DFT results

[r²SCAN] thorium(IV) phosphide (Th3P4) [I-43d, No. 220]: modulus of rigidity = 60.2 GPa, elastic modulus = 153 GPa, Poisson's ratio ν = 0.27, mass density = 8.34 g/cm3, bulk modulus under hydrostatic loading = 111 GPa, elastic anisotropy (universal index) = 0.01 [lab value: density = 8.56 g/cm³, bulk modulus = 126 GPa]
[r²SCAN] AuInO2 [P63/mmc]: modulus of rigidity = 35.9 GPa, elastic modulus = 99.4 GPa, Poisson's ratio ν = 0.38, mass density = 9.68 g/cm3, bulk modulus under hydrostatic loading = 132 GPa, elastic anisotropy (universal index) = 3.1
[r²SCAN] SrY3Zn4 [P4/mmm, No. 123]: modulus of rigidity = 31.0 GPa, elastic modulus = 78.1 GPa, Poisson's ratio ν = 0.26, mass density = 5.33 g/cm3, bulk modulus under hydrostatic loading = 54.1 GPa, elastic anisotropy (universal index) = 0.39
[r2SCAN+U] rutile VO2 [P42/mnm]: modulus of rigidity = 130 GPa, elastic modulus = 336 GPa, Poisson's ratio ν = 0.29, mass density = 4.67 g/cm3, bulk modulus under hydrostatic loading = 263 GPa, elastic anisotropy (universal index) = 1.1 [lab value: density = 4.65 g/cm³ (tetragonal, theoretical density); VO2 (monoclinic M1, P21/c): bulk modulus = 213 GPa (300 K, high-pressure powder XRD)]